AgCu2PS4 in Pmn21, (010) surface
functional: r²SCAN
surface energy γ: 0.2 J m⁻²

PrGaO3 (praseodymium gallate) in Pnma
functional: HSE
remark: 4f levels left out
theoretical direct band gap: 5.64 eV

CoThC2 in Amm2
functional: r²SCAN
shear modulus μ: 98 GPa
Young's modulus (Y): 251 GPa

Mg4CdS5 in R3m
functional: HSE
theoretical direct band gap: 3.38 eV
theoretical band-gap energy (incl. SOC): 3.35 eV

La2BaO4 in Fd-3m
functional: HSE
formation energy: -3.3 eV atom⁻¹

InKSe2 in I-42d
functional: HSE
theoretical E_g: 2.2 eV
experiment: InKSe2 (C2/c): band gap 2.71 eV (film, UV/visible spectroscopy)

DyKSe4 in P4/nbm
functional: r²SCAN+rVV10
ρ_calc: 5.45 g/cm³
energy relative to competing phases: 1 meV/atom

Fe2KAs2 in I4/mmm
functional: r²SCAN
cell volume per atom: 22 A^3/atom

Ir2Ni in Pnma
functional: r²SCAN
shear modulus μ: 152 GPa
Young's modulus (Y): 390 GPa

Ni2ZnO4 in I4_1/amd
functional: r²SCAN
cell volume per atom: 10 A^3/atom

Aurivillius-phase SBT in Cmc2_1
functional: HSE
ε_s: 72
experiment: static permittivity 180 (ceramic)

SbSeI (antimony selenoiodide) in Pnma, (101) surface
functional: r²SCAN+rVV10
surface energy γ: 0.2 J m⁻²

In5Se8 in P-42m
functional: r²SCAN+rVV10
ρ_calc: 5.21 g/cm³
energy relative to competing phases: 76 meV/atom
cohesive energy E_c: 3.25 eV atom⁻¹
density of states at the Fermi level: 0.20 per eV per atom

stillwellite-type PrGeBO5 in P3_1
functional: HSE
remark: 4f levels left out
theoretical E_g: 6.1 eV

NbDyRa2O6 in Fm-3m
functional: HSE
remark: without spin-orbit coupling
HSE06 electron DOS mass: 3.33 m_e
HSE06 conduction-band complexity factor: 10.1
m_e* (HSE06, lightest direction): 0.71 m_e
HSE06 electron effective mass along the heaviest direction: 0.71 m_e
smallest HSE06 direct gap between the first and second conduction bands near the band edge: 0.00 eV
assured electron complexity factor (HSE06): 8.1

MgCdZn2O4 in I-42m
functional: HSE
cell volume per atom: 13 A^3/atom